Computed values

CoFeMn₂ (100) in #119, 5.2 Å thick
functional: r²SCAN
net spin moment: 3.0 Bohr magnetons per atom

NpSeO₅ in #11
functional: MACE-MPA-0+D3(BJ) (machine-learned potential)
atomic volume: 15 Å³/atom
expt.: volume 15.07 Å³/atom (296 K, diffraction)

AlInB₂N₄ in #6, neutral missing B atom (site 1 of 2), simulation box of 32 atoms
functional: LAK
total magnetic moment per cell: 3.001 μB
highest spin magnetic moment among all atomic sites: 0.553 μB

ZnCoRhTa (100) in #119, 6.0 Å thick
functional: HSE12+SOC
computed bandgap energy: 0.0 eV

MnTiZr₂S₆ in #146, neutral missing Zr atom (site 1 of 2), 30 atoms per supercell, pure elements as reference
functional: PET-OMat-S (machine-learned potential)
energy of formation: 3.6 eV

Mg2C in Fm-3m, (111) surface, 15.7 Å film
functional: LDA
electron affinity: 1.7 eV

AuGaTe2 in I-42d
functional: HSE06
computed largest energy gap near the Fermi level: 0.217 eV
computed HOMO-LUMO gap: 0.217 eV

GaIrCaBa (11-20) in #160, 6.5 Å thick
functional: r2SCAN+D3(BJ)-ATM+SOC
workfunction: 2.7 eV

BaAu3Ge in C2/m, As substituting for Ge, 1 in 6
functional: SG4
remark: doubtful: it includes the strain energy of another functional's geometry
substitution energy E_sub: 0.1 eV

La₂GeI₂ in #166, 2D sheet, layer count 1
functional: HISS
electron affinity: 4.5 eV

FeRb₃O₃ in #12, N substitutional on O (5-fold site), site fraction 1/12
functional: r²SCAN
remark: doubtful
computed largest energy gap near the Fermi level: 1.047 eV

ZnMg₃CdO₅ in #1
functional: r²SCAN
remark: doubtful
hole eff. mass (directional harmonic avg.): 1.332 m_0

Mo₅WTa₆ in #71, Sc substitutional on Ta (next to 7 Mo and 1 W), 16.7% Sc substitution
functional: v2-sregTM
DOS within ~0.4 eV of EF: 1.000 states/eV per atom

Ca5ZnIn4, (110) film, about 8 Å thick, with Al for the outermost In
functional: PBEsol
mean distance to the closest neighbouring atom: 3.152 angstrom
thickness between the outermost atoms: 5.599 angstrom
nearest-neighbor distance between a substituted site and the rest of the film: 3.085 angstrom

HgLiRbF₆ in #149, neutral Hg self-interstitial, simulation box of 27 atoms
functional: optB88-vdW
DOS within ~0.4 eV of EF: 0.432 states/eV per atom

tetragonal iron disilicide, Mn substitutional on Si, site fraction 1/16
functional: LDA
DOS within ~0.4 eV of EF: 0.401 states/eV per atom
spin polarization near the Fermi level: 9.92 %
total magnetic moment per cell: 4.134 μB
highest spin magnetic moment among all atomic sites: 3.448 μB

Sc4SbTe3 in I4/mmm
functional: SevenNet-l3i5 (machine-learned potential)
remark: without LO-TO splitting
ω_max(Γ): 198 cm^-1

In₄Co₂Sc₃ in #174
functional: r2SCAN+rVV10
DOS within ~0.4 eV of EF: 0.503 states/eV per atom
spin polarization near the Fermi level: -15.56 %
highest spin magnetic moment among all atomic sites: 0.923 μB

Ge₅Si₇ in #25
functional: GFN1-xTB (tight binding)
computed HOMO-LUMO gap: 0.171 eV

Ga₂Ti₆O (111) in #225, 4.6 Å thick
functional: HISS
remark: doubtful: it includes the strain energy of another functional's geometry
E_surf: 2.5 J m⁻²

δ-Ni₂Al₃ (11-20), 6.0 Å thick
functional: PBEsol
E_surf: 1.9 J m⁻²

wurtzite indium arsenide, Ru substitutional on In, 5.56% Ru substitution
functional: r²SCAN
computed largest energy gap near the Fermi level: 0.329 eV
computed HOMO-LUMO gap: 0.000 eV
expt.: InAs (wurtzite, P63mc): band gap 0.44 eV (nanostructure, 300 K, polarized photocurrent spectroscopy)

Al₂Y₄O in #139
functional: SOGGA
computed bandgap energy: 0.0 eV

AlLa₂Si (010) in #11, 12.2 Å thick
functional: HISS
computed bandgap energy: 0.0 eV